{"formula": "SnSi₅C₄Ge₂", "sg": "#156", "xc": "SevenNet-0 (machine-learned potential)", "remark": "without LO-TO splitting", "highest Γ-point phonon frequency [cm^-1]": 845}
{"formula": "cubic perovskite BaMoO₃", "xc": "PET-MAD-S 1.6 (machine-learned potential)", "remark": "without LO-TO splitting", "highest Γ-point phonon frequency [cm^-1]": 514}
{"formula": "Be3ZnO4", "sg": "I-42m", "case": "+1.5% biaxial strain in the (001) plane", "xc": "PBEsol", "remark": "without LO-TO splitting", "highest Γ-point phonon frequency [cm^-1]": 768}
{"formula": "SiO₂ (silica)", "sg": "#182", "measured": "SiO2 (P42/mnm): highest zone-centre phonon = 966.2 cm⁻¹ (Raman)", "xc": "PBEsol", "remark": "without LO-TO splitting", "highest Γ-point phonon frequency [cm^-1]": 1247}
{"formula": "ordered InP₀.₁₂₅As₀.₈₇₅", "sg": "#146", "xc": "PET-OMat-S+D3(BJ) (machine-learned potential)", "remark": "without LO-TO splitting", "highest Γ-point phonon frequency [cm^-1]": 300}
{"formula": "ruthenium nickel germanide (RuNiGe₄)", "sg": "#166", "xc": "PET-OMat-S (machine-learned potential)", "remark": "without LO-TO splitting", "highest Γ-point phonon frequency [cm^-1]": 197}
{"formula": "silicon-II", "case": "+1.2% uniaxial strain along [110]", "measured": "unstrained Si (diamond, Fd-3m): highest zone-centre phonon = 519.5 cm⁻¹ (Raman)", "xc": "PET-OMAD-S (machine-learned potential)", "remark": "without LO-TO splitting", "highest Γ-point phonon frequency [cm^-1]": 335}
{"formula": "MgGeN₂ (magnesium germanium nitride)", "sg": "#160", "case": "+0.75% biaxial strain in the (0001) plane", "xc": "MACE-MPA-0 (machine-learned potential)", "remark": "without LO-TO splitting", "highest Γ-point phonon frequency [cm^-1]": 776}
{"formula": "In₂NP", "sg": "#156", "case": "+1.5% shear strain between [1-100] and [0001]", "xc": "PET-MAD-S 1.6 (machine-learned potential)", "remark": "without LO-TO splitting", "highest Γ-point phonon frequency [cm^-1]": 501}
{"formula": "cadmium zinc sulfide (Cd₆ZnS₇)", "sg": "#8", "xc": "PET-OMAD-S (machine-learned potential)", "remark": "without LO-TO splitting", "highest Γ-point phonon frequency [cm^-1]": 306}
{"formula": "ScBiTi2O6", "sg": "R3", "xc": "PET-OMat-S (machine-learned potential)", "remark": "without LO-TO splitting", "highest Γ-point phonon frequency [cm^-1]": 519}
{"formula": "zinc blende indium phosphide", "sg": "#216", "case": "-1.2% biaxial strain in the (001) plane", "measured": "unstrained InP (zincblende, F-43m): highest zone-centre phonon = 308.2 cm⁻¹ (4.2 K, quoted from earlier work)", "xc": "SevenNet-l3i5+D3(BJ) (machine-learned potential)", "remark": "without LO-TO splitting", "highest Γ-point phonon frequency [cm^-1]": 340}
{"formula": "rock salt cesium bromide", "measured": "CsBr (Pm-3m): highest zone-centre phonon = 76.39 cm⁻¹ (measured phonon dispersion)", "xc": "WC", "remark": "without LO-TO splitting", "highest Γ-point phonon frequency [cm^-1]": 70}
{"formula": "TaNb2C3", "sg": "Cm", "xc": "SevenNet-0 (machine-learned potential)", "remark": "without LO-TO splitting", "highest Γ-point phonon frequency [cm^-1]": 635}
{"formula": "omeiite (OsAs2)", "sg": "Pnnm", "case": "+0.5% biaxial strain in the (010) plane", "xc": "PBEsol", "remark": "without LO-TO splitting", "highest Γ-point phonon frequency [cm^-1]": 321}
{"formula": "LiBr (lithium bromide)", "sg": "#194", "measured": "LiBr (Fm-3m): highest zone-centre phonon = 171 cm⁻¹ (film, 295 K, far-infrared transmission minimum)", "xc": "RPBE+D3", "remark": "without LO-TO splitting", "highest Γ-point phonon frequency [cm^-1]": 379}
{"formula": "TiAsCl", "sg": "P3m1", "case": "+1% biaxial strain in the (0001) plane, other dimensions held", "xc": "PET-OMAD-S+D3(BJ) (machine-learned potential)", "remark": "without LO-TO splitting", "highest Γ-point phonon frequency [cm^-1]": 301}
{"formula": "ordered Mg₀.₂₅Zn₀.₇₅Se", "sg": "#160", "xc": "SevenNet-0 (machine-learned potential)", "remark": "without LO-TO splitting", "highest Γ-point phonon frequency [cm^-1]": 280}
{"formula": "hexagonal chromium disilicide", "case": "at 3 GPa", "measured": "CrSi2 (P6422) at ambient pressure: highest zone-centre phonon = 456 cm⁻¹ (single crystal, 295 K, circularly polarised Raman)", "xc": "PET-OMAD-S (machine-learned potential)", "remark": "without LO-TO splitting", "highest Γ-point phonon frequency [cm^-1]": 478}
{"formula": "strontium niobium tin oxide (Sr₂NbSnO₆)", "sg": "#123", "xc": "MACE-MPA-0 (machine-learned potential)", "remark": "without LO-TO splitting", "highest Γ-point phonon frequency [cm^-1]": 596}
{"formula": "ordered Sn₀.₅Ge₀.₅", "sg": "#225", "xc": "PET-MAD-S 1.6 (machine-learned potential)", "remark": "without LO-TO splitting", "highest Γ-point phonon frequency [cm^-1]": 102}
{"formula": "ordered Mg₀.₅Zn₀.₅O", "sg": "#26", "case": "+1.6% uniaxial strain along [100]", "xc": "PET-MAD-S 1.6 (machine-learned potential)", "remark": "without LO-TO splitting", "highest Γ-point phonon frequency [cm^-1]": 559}
{"formula": "zinc-blende GaAs", "sg": "F-43m", "measured": "highest zone-centre phonon = 267.5 cm⁻¹ (zone-centre TO phonon)", "xc": "PBE+D3(BJ)", "remark": "without LO-TO splitting", "highest Γ-point phonon frequency [cm^-1]": 268}
{"formula": "zirconium tin titanium oxide (ZrSn₂TiO₈)", "sg": "#82", "xc": "SevenNet-0 (machine-learned potential)", "remark": "without LO-TO splitting", "highest Γ-point phonon frequency [cm^-1]": 695}
{"formula": "niobium tungsten tantalum silicide (NbWTaSi₆)", "sg": "#42", "xc": "MACE-MPA-0 (machine-learned potential)", "remark": "without LO-TO splitting", "highest Γ-point phonon frequency [cm^-1]": 385}
{"formula": "B1 zinc oxide", "measured": "ZnO (P63mc): highest zone-centre phonon = 552 cm⁻¹ (the silent B1 mode, at 10 K, by inelastic neutron scattering, on a single crystal)", "xc": "SevenNet-l3i5+D3(BJ) (machine-learned potential)", "remark": "without LO-TO splitting", "highest Γ-point phonon frequency [cm^-1]": 220}
{"formula": "D022 titanium trialuminide", "sg": "#139", "xc": "PET-OMat-S (machine-learned potential)", "remark": "without LO-TO splitting", "highest Γ-point phonon frequency [cm^-1]": 340}
{"formula": "yttrium scandium nitride (YSc₂N₃)", "sg": "#63", "case": "-2.25% uniaxial strain along [010], other dimensions held", "xc": "PET-OMat-S (machine-learned potential)", "remark": "without LO-TO splitting", "highest Γ-point phonon frequency [cm^-1]": 617}
{"formula": "HgCd₃S₂Se₂", "sg": "#156", "case": "+3% biaxial strain in the (0001) plane", "xc": "PBEsol", "remark": "without LO-TO splitting", "highest Γ-point phonon frequency [cm^-1]": 273}
{"formula": "α-alane (aluminum hydride)", "case": "+2% uniaxial strain along [0001]", "xc": "PET-OMAD-S (machine-learned potential)", "remark": "without LO-TO splitting", "highest Γ-point phonon frequency [cm^-1]": 1916}
{"formula": "ordered Sn₀.₅Si₀.₅O₂", "sg": "#65", "case": "-1% biaxial strain in the (001) plane", "xc": "PBEsol", "remark": "without LO-TO splitting", "highest Γ-point phonon frequency [cm^-1]": 848}
{"formula": "Li2HgBi", "sg": "F-43m", "xc": "AM05", "remark": "without LO-TO splitting", "highest Γ-point phonon frequency [cm^-1]": 267}